Calculated properties

* CsB3O5 [P212121, no. 19]: AM05 volume 14.2 Å³/atom; vs lab value: volume = 13.49 Å³/atom (diffraction)
* antifluorite Mg2Si: DFT (PBEsol) energy of formation -0.15 eV/atom; vs lab value: formation enthalpy = -67 kJ/mol
* orthorhombic Sb2Se3 [Pnma, no. 62]: DFT (PBEsol) energy of formation -0.25 eV/atom; vs lab value: formation enthalpy = -127 kJ/mol (orthorhombic)
* NaYTe4O10 [P42/nbc]: r²SCAN+D4 volume 16.7 Å³/atom; vs lab value: volume = 16.82 Å³/atom (298 K, diffraction)
* CoP2 [P21/c]: revTPSS lattice constant a 5.485 Å, lattice constant b 5.497 Å, lattice constant c 5.562 Å, cell angle β 115.01 degrees; vs lab value: a = 5.55, b = 5.54, c = 5.61 Å (powder, on the paper's own axes)
* zinc blende InSb: optB86b-vdW lattice constant a 6.570 Å; vs lab value: a = 6.479 Å (298 K)
* alpha-MnMoO4 [C2/m, no. 12]: rev-vdW-DF2 spin moment of Mn 3.90 μB
* spinel ZnCo2O4: revPBE volume 9.9 Å³/atom
* CsCdAuS2 [Cmme, no. 67]: revPBE lattice constant a 7.049 Å, lattice constant b 14.561 Å, lattice constant c 6.315 Å; vs lab value: a = 6.583, b = 14.055, c = 6.037 Å (diffraction, on the paper's own axes)
* Mn2SiO4 [Pnma]: revPBE calculated band gap 1.57 eV
* Li2In2GeS6 [Cc, no. 9], r2SCAN-optimized structure: B3LYP calculated band gap 3.45 eV; vs lab value: band gap = 3.45 eV (powder)
* Rb2AgVS4 [Fddd]: r²SCAN0 calculated least direct gap 3.47 eV
* LiTi2O4 spinel: SCAN volume 10.5 Å³/atom; vs lab value: volume = 10.55 Å³/atom (diffraction)
* 1T-PtS2 [P-3m1]: SCAN volume 19.9 Å³/atom; vs lab value: volume = 18.26 Å³/atom (diffraction)
* Ba6BiB3S12 [P21/c]: HSE06, corrected for spin-orbit coupling energy of formation -1.54 eV/atom
* CsLu7Se11 [Cmce, no. 64]: vdW-DF-cx calculated band gap 1.30 eV
* HoFeO3 [Pnma]: revPBE+D3 (remark: of the electrons alone, at long wavelengths) refractive index 3.36, birefringence 0.215; vs lab value: size of the birefringence = 0.042 (orthorhombic perovskite, at 633 nm)
* La2Ti2O7 [P21]: revPBE lattice constant a 7.787 Å, lattice constant b 5.705 Å, lattice constant c 13.440 Å, cell angle β 98.30 degrees; vs lab value: a = 7.81, b = 5.55, c = 13.02 Å (X-ray diffraction, on the paper's own axes)
* C40 NbSi2 [P6222, no. 180]: DFT-LDA lattice constant a 4.745 Å, lattice constant c 6.534 Å; vs lab value: a = 4.79, c = 6.583 Å (hexagonal, powder, X-ray diffraction)
* Y3Ga5O12 [Ia-3d]: rev-vdW-DF2 elastic constant C33 266 GPa, elastic constant C44 87.1 GPa, elastic constant C66 87.1 GPa; vs lab value: C44 = 95.5 GPa (garnet)
* CuFeSe2 [P-42m]: LAK energy of formation -0.41 eV/atom
* Ti2AlC MAX phase: r²SCAN+rVV10 lattice constant a 3.050 Å, lattice constant c 13.691 Å; vs lab value: a = 3.04, c = 13.6 Å (powder, XRD)
* beta-K3AlF6 [I4/m]: r2SCAN meta-GGA energy of formation -3.44 eV/atom; vs lab value: K3AlF6 (I41/a): formation enthalpy = -3326.3 kJ/mol, or -3.4475 eV/atom (298 K)
* LaPt [Cmcm, no. 63]: r2SCAN meta-GGA energy of formation -1.27 eV/atom; vs lab value: formation enthalpy = -199 kJ/mol (298 K, high temperature calorimetry)